Calculated properties

We ran PET-MAD-S 1.6 (machine-learned potential) on AgGa2PSe2 (I-4m2) and found that its lowest zone-center optical phonon frequency (negative if imaginary) is 37.06 cm^-1, its average lattice thermal conductivity at 300 K is 2.077 W m⁻¹ K⁻¹, its κL (⊥ c, 300 K) is 2.597 W m⁻¹ K⁻¹ and its κl,avg (300 K, no isotope scattering) is 2.097 W m⁻¹ K⁻¹.
When MgO (P42/mnm) (-1% uniaxial strain along [110]) is calculated with DFT (PBEsol), the lowest zone-center optical phonon frequency (negative if imaginary) is 103.1 cm^-1, the average lattice thermal conductivity at 300 K is 69.21 W m⁻¹ K⁻¹, the κL (⊥ c, 300 K) is 62.06 W m⁻¹ K⁻¹, the c-axis phonon thermal conductivity κph at T = 300 K is 83.50 W m⁻¹ K⁻¹ and the κl,avg (300 K, no isotope scattering) is 74.69 W m⁻¹ K⁻¹. In the lab, unstrained MgO (Fm-3m) shows a thermal conductivity of 36 W/(m K) (filler material), a thermal conductivity of 40 W/(m K) (ceramic, 298 K, approximate typical value, dense, fine-grained) and a thermal conductivity of 38 W/(m K) (ceramic, 298 K).
We ran PET-OMat-S (machine-learned potential) on CoNi2Ga3 (P4/mmm) and found that its lowest zone-center optical phonon frequency (negative if imaginary) is 99.52 cm^-1.
When KAg3ZrSe4 (P-43m) (+1.6% uniaxial strain along [110]) is calculated with DFT (r2SCAN), the lowest zone-center optical phonon frequency (negative if imaginary) is 36.05 cm^-1.
We ran SevenNet-l3i5 (machine-learned potential) on LiTl2AlF6 (Fm-3m) and found that its lowest zone-center optical phonon frequency (negative if imaginary) is 57.57 cm^-1.
We ran DFT (PBEsol) on CuZn2Al6 (P-62m) and found that its lowest zone-center optical phonon frequency (negative if imaginary) is 80.49 cm^-1.
When Pt5GaP (P4/mmm) (-4.5% uniaxial strain along [110]) is calculated with HSEsol, the lowest zone-center optical phonon frequency (negative if imaginary) is 63.55 cm^-1.
We ran rVV10 on IrSF (P3m1) and found that its lowest zone-center optical phonon frequency (negative if imaginary) is 221.8 cm^-1.
When GaB2As2Sb (P3m1) is calculated with PET-MAD-S 1.6 (machine-learned potential), the lowest zone-center optical phonon frequency (negative if imaginary) is 67.98 cm^-1, the average lattice thermal conductivity at 300 K is 52.67 W m⁻¹ K⁻¹, the κL (⊥ c, 300 K) is 61.08 W m⁻¹ K⁻¹, the c-axis phonon thermal conductivity κph at T = 300 K is 35.85 W m⁻¹ K⁻¹ and the κl,avg (300 K, no isotope scattering) is 54.97 W m⁻¹ K⁻¹.
We ran GFN1-xTB (tight binding) on CoSi (Immm) and found that its lowest zone-center optical phonon frequency (negative if imaginary) is 138.3 cm^-1.
We ran DFT (PBEsol) on wurtzite SiC (+1.5% shear strain between [1-100] and [11-20]) and found that its lowest zone-center optical phonon frequency (negative if imaginary) is 252.1 cm^-1, its relative permittivity εr (electronic contribution, averaged over directions) is 7.147 and its zero-frequency electronic refractive index (directional average) is 2.673. When unstrained SiC (2H, P63mc) is measured, the refractive index is 2.6686 (at 500 nm). When unstrained SiC (P63mc) is measured, the electronic permittivity is 6.51 (in the basal plane, long-wavelength limit of Cauchy fit to measured indices).
We ran hybrid DFT (HSE06) on Ba3Zn2P4 (C2/m) and found that its lowest zone-center optical phonon frequency (negative if imaginary) is 47.36 cm^-1.
We ran hybrid DFT (HSE06) on monoclinic Ag2CO3 (+1.5% biaxial strain in the (010) plane) and found that its lowest zone-center optical phonon frequency (negative if imaginary) is 14.35 cm^-1.
We ran DFT (PBEsol) on MgZnCdBeSe4 (I-4) and found that its lowest zone-center optical phonon frequency (negative if imaginary) is 61.37 cm^-1, its relative permittivity εr (electronic contribution, averaged over directions) is 6.444 and its zero-frequency electronic refractive index (directional average) is 2.539.
We ran DFT (r2SCAN) on KNaZn2P2 (P4mm) and found that its lowest zone-center optical phonon frequency (negative if imaginary) is 105.0 cm^-1.
When SrPt5 (P6/mmm) is calculated with DFT (PBEsol), the lowest zone-center optical phonon frequency (negative if imaginary) is 63.22 cm^-1, the phonon-limited basal-plane resistivity at 300 K is 18.70 μΩ cm, the phonon-induced electrical resistivity in the c direction at 300 K is 12.62 μΩ cm, the electron-phonon coupling constant λ is 0.298 and the electron mean free path (EMFP) at 300 K is 8.412 nm.
We ran r²SCAN+D3(BJ)-ATM on Ag2AlF5 (Immm) and found that its lowest zone-center optical phonon frequency (negative if imaginary) is 79.90 cm^-1, its relative permittivity εr (electronic contribution, averaged over directions) is 2.650 and its zero-frequency electronic refractive index (directional average) is 1.628.
We ran DFT (PBEsol) on wolframite-type MgMoO4 (-1.2% biaxial strain in the (001) plane) and found that its lowest zone-center optical phonon frequency (negative if imaginary) is 112.4 cm^-1, its relative permittivity εr (electronic contribution, averaged over directions) is 4.932 and its zero-frequency electronic refractive index (directional average) is 2.221. Experiment gives unstrained MgMoO4 (C2/m) a refractive index of 1.84 (powder, at 589 nm, greatest principal value, grain immersion in white light).
We ran hybrid DFT (HSE06) on Ba2InPO6 (Fm-3m) (+1.5% biaxial strain in the (001) plane) and found that its lowest zone-center optical phonon frequency (negative if imaginary) is 135.4 cm^-1.
We ran MACE-MPA-0 (machine-learned potential) on TaRuIrAl (Pmmm) and found that its lowest zone-center optical phonon frequency (negative if imaginary) is 83.98 cm^-1.
We ran DFT (PBEsol) on AcGaF6 (R-3m) (at 12 GPa) and found that its lowest zone-center optical phonon frequency (negative if imaginary) is -111.2 cm^-1.
We ran HISS on Ga2AlPSb2 (P3m1) and found that its lowest zone-center optical phonon frequency (negative if imaginary) is 51.02 cm^-1.
When CSe (Pnma) (at 0.5 GPa) is calculated with r²SCAN+D3(BJ), the lowest zone-center optical phonon frequency (negative if imaginary) is -29.01 cm^-1.
When Fr4AgBr3 (Cmmm) is calculated with DFT (PBEsol), the lowest zone-center optical phonon frequency (negative if imaginary) is 17.48 cm^-1, the relative permittivity εr (electronic contribution, averaged over directions) is 3.297 and the zero-frequency electronic refractive index (directional average) is 1.816.
When CaMgSbI (R-3m) is calculated with DFT-LDA, the lowest zone-center optical phonon frequency (negative if imaginary) is 38.49 cm^-1.
We ran DFT (r2SCAN) on TaNb2TiC4 (P3m1) and found that its lowest zone-center optical phonon frequency (negative if imaginary) is 99.50 cm^-1.
We ran DFT (PBEsol) on L12 Ni3Sn (Pm-3m) (+0.8% uniaxial strain along [001]) and found that its lowest zone-center optical phonon frequency (negative if imaginary) is 143.5 cm^-1.
We ran rev-vdW-DF2 on Al4TeSeS2 (R3m) and found that its lowest zone-center optical phonon frequency (negative if imaginary) is 20.68 cm^-1.
We ran DFT (PBEsol) on CsLiSnBr4Cl2 (C2) (-3% biaxial strain in the (001) plane) and found that its lowest zone-center optical phonon frequency (negative if imaginary) is 29.90 cm^-1.
When KB2BiO6 (R-3) is calculated with DFT (r2SCAN), the lowest zone-center optical phonon frequency (negative if imaginary) is 111.2 cm^-1, the relative permittivity εr (electronic contribution, averaged over directions) is 3.462, the zero-frequency electronic refractive index (directional average) is 1.861 and the Δn (ne − no) is -0.394.
We ran r²SCAN+D4 on CsK3Cl4 (Cmmm) and found that its lowest zone-center optical phonon frequency (negative if imaginary) is 44.62 cm^-1, its relative permittivity εr (electronic contribution, averaged over directions) is 2.291 and its zero-frequency electronic refractive index (directional average) is 1.514.
We ran DFT (r2SCAN) on open-framework Si (Si24) (-0.8% uniaxial strain along [010]) and found that its lowest zone-center optical phonon frequency (negative if imaginary) is 58.32 cm^-1.